Calculated properties

| compound | space group | case | theory | remark | result | experiment |
|---|---|---|---|---|---|---|
| GaAu$_{2}$La$_{2}$(100) slab | P4/mbm | film thickness 11.8 Å | r2SCAN | - | density of states within about 0.2 eV of the Fermi energy 0.800 states/eV per atom | - |
| Ga$_{3}$Y$_{10}$Sb$_{3}$ | P-62m | neutral Ga interstitial, 32 atoms per supercell, pure elements as reference | PBEsol | - | energy of formation -0.22 eV | - |
| CsI4 | P21/c | (001) surface, 20.4 Å film | HSE06 | - | theoretical band gap 2.72 eV | - |
| SrHgPb | P63mc | (11-20) surface, 5.0 Å film | r2SCAN | - | γ$_{surf}$ 0.66 J m⁻² | - |
| MnWTa$_{2}$ | Pmma | - | PBEsol+DMFT | - | maximum PM-phase persistent d-shell moment 0.145 Bohr magnetons; highest instantaneous on-site magnetic moment of the d electrons 1.850 Bohr magnetons; quasiparticle mass enhancement 1/Z 1.128 | - |
| ZrTi2Nb6 | C2/m | (001) surface, 14.0 Å film | EV93 | - | electron work function 3.96 eV | - |
| Al$_{2}$Ti | I4$_{1}$/amd | - | r2SCAN | - | V/N 15.7 A^3/atom | Al2Ti (Cmmm): volume 16.09 Å³/atom (diffraction) |
| Mg$_{4}$SrBa | F-43m | neutral Mg monovacancy, calculated in a cell of 24 atoms | LDA | - | density of states within about 0.4 eV of the Fermi energy 0.820 states/eV per atom | - |
| PdSiS$_{2}$Se | C2/m | As substituting for Se, site fraction 1/6 | rVV10 | - | cell spin magnetic moment 1 Bohr magnetons; max. atomic spin moment m$_{s}$ 0.179 Bohr magnetons | - |
| LiRbCl$_{2}$(100) slab | Cmcm | film thickness 8.2 Å | HSE06 | - | theoretical direct band gap 5.885 eV | - |
| Nb2CoAl3 | P63/mmc | (10-10) surface, 4.4 Å film | PBEsol | - | electron work function 4.01 eV | - |
| Sr4HgPb2 | R-3m | (11-20) surface, 8.5 Å film | rev-vdW-DF2 | doubtful: it includes the strain energy of another functional's geometry | γ$_{surf}$ 0.61 J m⁻² | - |
| MnRbSe$_{2}$ | I-4m2 | - | PBEsol | - | net magnetization 1.00 μ_B/atom | - |
| TaO$_{2}$F (tantalum dioxide fluoride) | Imma | neutral Ta monovacancy, calculated in a cell of 32 atoms | r2SCAN | - | cell spin magnetic moment 3 Bohr magnetons; max. atomic spin moment m$_{s}$ 0.644 Bohr magnetons | - |
| PtCo$_{2}$Mo(100) slab | I-4m2 | film thickness 3.7 Å | PBEsol | - | γ$_{surf}$ 2.91 J m⁻² | - |
| Ag2Zn3Ga2 | C2/m | (001) surface, 6.5 Å film | r2SCAN | - | average distance from each atom to its closest neighbor 2.627 Å; z$_{max}$ − z$_{min}$ of the slab's atomic positions 5.330 Å; closest atom–atom distance 2.592 Å | - |